Simulation summary

ordered Sc0.5Ga0.5N (R-3m) by DFT-PBEsol -> harmonic average of the effective mass of holes over crystal directions 0.624 m0
Ba3CdF8 (Pm-3m) by GLLB-SC (remark: doubtful) -> harmonic average of the effective mass of holes over crystal directions 3.494 m0
CaCN2 (R-3m) by DFT-r2SCAN -> minimum optical phonon frequency ω_min at the Γ point (imaginary modes negative) 252.4 cm-1
TaNbAg2 (P4/mmm) by DFT-r2SCAN -> average volume per atom 17.3 Å³/atom
Li3Cu (Pm-3m) by DFT-PBE -> Poisson's ratio (Voigt–Reuss–Hill average) 0.306, speed of sound (longitudinal, polycrystalline) 4.325 km s⁻¹, transverse sound velocity vt of the polycrystalline aggregate 2.285 km s⁻¹, Debye temperature (elastic) 305.7 K
B2 PdCu by DFT-PBE (remark: doubtful) -> DOS within ~0.2 eV of EF 0.694 states/eV per atom
LuCuS2 (P3m1) by LAK -> calculated smallest direct gap 2.559 eV
KO3Cl phase II by DFT-PBEsol (remark: without LO-TO splitting) -> highest phonon wavenumber at q = 0 (without LO–TO splitting) 899 cm-1; vs measured: KO3Cl (P21/m): highest zone-centre phonon = 982 cm⁻¹ (Raman)
ordered Cd0.5Zn0.5Se (P-4m2), -3% uniaxial deformation along [001], cell otherwise fixed by Stillinger-Weber (force field) -> E_strained − E_unstrained 6.357 meV atom⁻¹, σ (uniaxial, tension positive) -2.760 GPa
Cs2SeCl6 (Fm-3m) by DFT-PBEsol (remark: without LO-TO splitting) -> highest phonon wavenumber at q = 0 (without LO–TO splitting) 276 cm-1
MgAl2O4 spinel, (001) plane strained biaxially by -1.5% by rigid-ion Morse (force field) -> average volume per atom 9.3 Å³/atom; vs measured: unstrained MgAl2O4 (Fd-3m): volume = 9.87 Å³/atom (diffraction)
TiMo2CN2 (P-6m2) by DFT-PBEsol -> in-plane ρλ product 13.94 10⁻¹⁶ Ω m², ρ × λ parallel to the c axis 50.56 10⁻¹⁶ Ω m², Poisson's ratio (Voigt–Reuss–Hill average) 0.220, speed of sound (longitudinal, polycrystalline) 9.174 km s⁻¹, transverse sound velocity vt of the polycrystalline aggregate 5.495 km s⁻¹, Debye temperature (elastic) 845.5 K
HfNbC2 (I41/amd) by AM05 -> enthalpy of formation -0.85 eV atom⁻¹
AgCuAl3 (P3m1) by DFT-r2SCAN -> average volume per atom 16.1 Å³/atom
AlBN2 (P-4m2), (110) plane strained biaxially by +2% by PET-OMAD-S (machine-learned potential) -> E_strained − E_unstrained 8.677 meV atom⁻¹, mean biaxial stress (tension positive) 8.393 GPa
B1 ZnO by GW (G₀W₀@PBE) -> calculated Eg 2.16 eV; vs measured: ZnO (P63mc): band gap = 3.4 eV (298 K)
KO (P63/mmc) by SCAN -> average volume per atom 17.4 Å³/atom; vs measured: KO (Cmce): volume = 19.10 Å³/atom (diffraction)
L12 ZrAl3 by DFT-PBE (remark: doubtful) -> ⟨vF⟩ 7.047 10⁵ m/s
antiperovskite La3InN (Pm-3m) by DFT-PBEsol -> unit-cell parameter a 5.065 Å, volumetric mass density 6.972 g/cc, average nearest-neighbor distance 2.742 Å; vs measured: a = 5.129 Å (powder X-ray diffraction), density = 6.821 g/cm³ (cubic, calculated from X-ray lattice parameter)
2H-CuAlO2 (P63/mmc) by WC -> average volume per atom 10.0 Å³/atom; vs measured: volume = 9.99 Å³/atom (diffraction)
Al2PAs (P-4m2), +2% biaxial strain in the (001) plane, other dimensions held by DFT-PBEsol -> calculated smallest direct gap 1.313 eV
LiBC (P63/mmc), at 6 GPa by DFT-PBEsol -> minimum optical phonon frequency ω_min at the Γ point (imaginary modes negative) 195.6 cm-1, mean phonon thermal conductivity κph at a temperature of 300 K 97.81 W/(m K), phonon thermal conductivity perpendicular to the c-axis at room temperature 133.3 W/(m K), isotopically pure lattice thermal conductivity κ_pure at room temperature, averaged over x, y and z 112.7 W/(m K)
body-centered cubic Nb by DFT-PBEsol -> electron-phonon coupling parameter 1.390, electron mean free path at room temperature 2.726 nm; vs measured: electron–phonon coupling constant = 0.96 (by McMillan's formula, from Tc with mu* = 0.13)
ordered Ta0.5Nb0.5C (R-3m) by PET-OMAD-S (machine-learned potential) -> enthalpy of formation -0.66 eV atom⁻¹
rock-salt PbTe by PET-OMAD-S (machine-learned potential) (remark: without LO-TO splitting) -> highest phonon wavenumber at q = 0 (without LO–TO splitting) 42 cm-1; vs measured: highest zone-centre phonon = 18 cm⁻¹ (rock salt, 5 K, optical spectroscopy)
zinc-blende BeS by WC -> calculated Eg 3.98 eV; vs measured: band gap = 5.5 eV
ordered Al0.25In0.75 (Pm-3m) by DFT-r2SCAN (remark: doubtful: it includes the strain energy of another functional's geometry) -> mixing enthalpy (reference states: Al and In, both in space group Fm-3m) 138.3 meV atom⁻¹
rock-salt ScP by PET-OMAD-S (machine-learned potential) (remark: without LO-TO splitting) -> highest phonon wavenumber at q = 0 (without LO–TO splitting) 306 cm-1
AgCuPt (F-43m) by DFT-PBE -> average volume per atom 17.2 Å³/atom
SrCAs2 (R-3m) by DFT-PBEsol -> calculated Eg 0.63 eV
NaCl-type CaSe, ε_[001] = +2.25%, uniaxial by MACE-MPA-0+D3(BJ) (machine-learned potential) -> E_strained − E_unstrained 4.289 meV atom⁻¹, σ (uniaxial, tension positive) 2.284 GPa
MgZn2O3 (I-4m2) by PET-OMat-S (machine-learned potential) -> mean phonon thermal conductivity κph at a temperature of 300 K 32.62 W/(m K), phonon thermal conductivity perpendicular to the c-axis at room temperature 35.60 W/(m K), isotopically pure lattice thermal conductivity κ_pure at room temperature, averaged over x, y and z 34.89 W/(m K)